First-principles data

- Ta6Cr2MoCo3 (Immm): PBEsol volume 14 Å³ per atom
- tetragonal HfWGeSi$_3$ (P4mm): r2SCAN+SOC volume 15 Å³ per atom
- Ta2N (P-31m): rMS-RPBEl volume 13 Å³ per atom
- monoclinic CSi$_3$ (P2/m): PBEsol volume 15 Å³ per atom
- orthorhombic GaF (Imma): LDA volume 16 Å³ per atom
- monoclinic MgCd$_2$PbSSe$_3$ (Pm): B3PW91 volume 29 Å³ per atom
- tetragonal FePt$_2$Ni (P4/mmm): EAM (force field) volume 13 Å³ per atom
- PbSn2ZnS4 (Cm), +1.5% biaxial strain in the (100) plane: HSEsol volume 25 Å³ per atom
- MgTe (R-3m), -3% uniaxial strain along [11-20]: rev-vdW-DF2 volume 33 Å³ per atom; vs expt.: unstrained MgTe (P63mc): volume 33.00 Å³/atom (diffraction)
- rhombohedral RbCrF$_6$ (R$\bar{3}$), -2.4% biaxial strain in the (0001) plane: HSEsol volume 15 Å³ per atom
- tetragonal MgAgCu (P4/nmm): AM05 volume 16 Å³ per atom
- rhombohedral YSbO$_3$ (R3m): LAK volume 18 Å³ per atom
- cubic ordered Hf$_{0.5}$Zr$_{0.5}$Ni$_2$ (F$\bar{4}$3m): TM volume 14 Å³ per atom
- orthorhombic Sr$_2$AgGa (Amm2): r²SCAN volume 32 Å³ per atom
- monoclinic ordered Na$_{0.5}$Li$_{0.5}$Cl$_{0.5}$I$_{0.5}$ (Cc): PBEsol volume 30 Å³ per atom
- AuCa3N (Pm-3m, no. 221): HSE06 volume 23 Å³ per atom; vs expt.: volume 22.42 Å³/atom (diffraction)
- monoclinic BaLiBSe$_3$ (C2/m), at 6 GPa: MACE-MPA-0 (machine-learned potential) volume 22 Å³ per atom
- Cd2ScPd2 (C2/m): LDA volume 17 Å³ per atom
- monoclinic In$_2$Al$_2$N$_3$As (Pm), -1% biaxial strain in the (001) plane: SOGGA volume 15 Å³ per atom
- rhombohedral LaPtNiGa (R3m): r2SCAN+rVV10 volume 19 Å³ per atom
- zinc-blende CdSe (F-43m), +1% biaxial strain in the (110) plane: r²SCAN volume 29 Å³ per atom; vs expt.: unstrained CdSe (P63mc): volume 28.05 Å³/atom (diffraction)
- tetragonal Ti$_4$N$_3$ (I4/mmm): PBEsol volume 11 Å³ per atom
- rhombohedral ordered CaS$_{0.5}$Te$_{0.5}$ (R3m): PBEsol volume 36 Å³ per atom
- B2 CoSi: HSE12s volume 10 Å³ per atom